Task: estimate the r²SCAN result for NiRu₃ in P6₃/mmc, hexagonal.
Answer: shear modulus of elasticity 136 GPa and elastic modulus 355 GPa

Task: estimate the r²SCAN result for Er₂O₂Te in C2/c, monoclinic.
Answer: shear modulus of elasticity 31 GPa and elastic modulus 81 GPa

Task: estimate the r²SCAN result for YHfZr₂N₄ in R3m, rhombohedral.
Answer: shear modulus of elasticity 156 GPa and elastic modulus 386 GPa

Task: estimate the r²SCAN result for cubic double perovskite Sr₂AlNbO₆.
Answer: shear modulus of elasticity 115 GPa and elastic modulus 286 GPa

Task: estimate the r²SCAN result for Tb3Co2Zn3 in Cmcm.
Answer: shear modulus of elasticity 26 GPa and elastic modulus 69 GPa

Q: What does r²SCAN give for orthorhombic Zr₃N₄?
A: The shear modulus of elasticity is 97 GPa and the elastic modulus is 250 GPa.
Experiment gives Zr3N4 (Pnma) a Young's modulus of 171.5 GPa (film, mean of five paired hardness and modulus readings).

Task: estimate the r²SCAN result for AgRhTe4 in P21/c.
Answer: shear modulus of elasticity 32 GPa and elastic modulus 82 GPa

Q: What does r²SCAN give for BaInAlTe₄ in P4/nbm, tetragonal?
A: The shear modulus of elasticity is 13 GPa and the elastic modulus is 32 GPa.

Task: estimate the r²SCAN result for Sr₂ScRuO₆ in C2/m, monoclinic.
Answer: shear modulus of elasticity 68 GPa and elastic modulus 179 GPa

Q: What does r²SCAN give for Mg₂SnSiN₄ in Pmn2₁, orthorhombic?
A: The shear modulus of elasticity is 85 GPa and the elastic modulus is 217 GPa.

Task: estimate the r²SCAN result for Sc₈C₂N₃ in C2/m, monoclinic.
Answer: shear modulus of elasticity 89 GPa and elastic modulus 216 GPa

Q: What does r²SCAN give for B2 PtAl in Pm-3m?
A: The shear modulus of elasticity is 38 GPa and the elastic modulus is 107 GPa.

Q: What does r²SCAN give for Li₂PdAl in F-43m, cubic?
A: The shear modulus of elasticity is 33 GPa and the elastic modulus is 87 GPa.

Q: What does r²SCAN give for Mg₂Mn₃Al in P6₃/mmc, hexagonal?
A: The shear modulus of elasticity is 51 GPa and the elastic modulus is 120 GPa.

Task: estimate the r2SCAN+rVV10 result for Pr₃BiTe₂ in Cmmm, orthorhombic.
Answer: shear modulus of elasticity 30 GPa and elastic modulus 77 GPa

Task: estimate the r²SCAN result for HfPdAu₂ in Pmmn, orthorhombic.
Answer: shear modulus of elasticity 54 GPa and elastic modulus 146 GPa

Task: estimate the r²SCAN result for Sr₂P₂S₆ in P2₁/c, monoclinic.
Answer: shear modulus of elasticity 17 GPa and elastic modulus 43 GPa

Q: What does r²SCAN give for Sc₁₁Cu₄Al₉ in Cmmm, orthorhombic?
A: The shear modulus of elasticity is 52 GPa and the elastic modulus is 131 GPa.

Task: estimate the r2SCAN+rVV10 result for Nd₄Sb₃ in I-43d, cubic.
Answer: shear modulus of elasticity 33 GPa and elastic modulus 86 GPa

Task: estimate the r²SCAN result for Sc₃SeS₂ in Immm, orthorhombic.
Answer: shear modulus of elasticity 55 GPa and elastic modulus 139 GPa

Task: estimate the r²SCAN result for Ti₃W in P2₁/m, monoclinic.
Answer: shear modulus of elasticity 48 GPa and elastic modulus 128 GPa

Task: estimate the r²SCAN result for AgCu2SbS4 in Pmn21.
Answer: shear modulus of elasticity 23 GPa and elastic modulus 62 GPa

Q: What does r²SCAN give for KBa2Nb3O9 in P-3m1?
A: The shear modulus of elasticity is 110 GPa and the elastic modulus is 276 GPa.

Q: What does r2SCAN+U give for NiPt₃O₆ in Pbam, orthorhombic?
A: The shear modulus of elasticity is 77 GPa and the elastic modulus is 208 GPa.